According to GFN1-xTB (tight binding), β-gallia (C2/m) has an atomic volume of 11 Å3/atom. As measured, it has a volume of 10.44 Å³/atom (273 K, diffraction). According to DFT (r2SCAN), CaAg5 (P6/mmm) has an atomic volume of 21 Å3/atom. At the r2SCAN+D3(BJ) level, TiSnS4 (P3m1) (-3% biaxial strain in the (0001) plane) shows an atomic volume of 20 Å3/atom. According to SOGGA, MgCuZn3O5 (Imm2) has an atomic volume of 12 Å3/atom. According to DFT (r2SCAN), LaY3Ni4 (Cm) has an atomic volume of 21 Å3/atom. At the DFT (LDA) level, Ga2Se2S (Cm) shows an atomic volume of 25 Å3/atom. According to DFT (PBEsol), MgGa (P-6m2) has an atomic volume of 19 Å3/atom. Experimentally, MgGa (I41/a) has a volume of 19.16 Å³/atom (diffraction). According to hybrid DFT (HSE06), ZrSc7As4 (I-42m) has an atomic volume of 20 Å3/atom. According to CHGNet 0.3.0 (machine-learned potential), bct indium metal has an atomic volume of 28 Å3/atom. Measurements on In (I4/mmm) find a volume of 26.02 Å³/atom (diffraction). According to BEEF-vdW, HfSe2Br2 (C2/m) has an atomic volume of 30 Å3/atom. According to DFT (r2SCAN), Mo2P3 (P-6m2) (+1.5% biaxial strain in the (0001) plane) has an atomic volume of 16 Å3/atom. At the r2SCAN+SOC level, HfZn3 (P4/mmm) shows an atomic volume of 16 Å3/atom.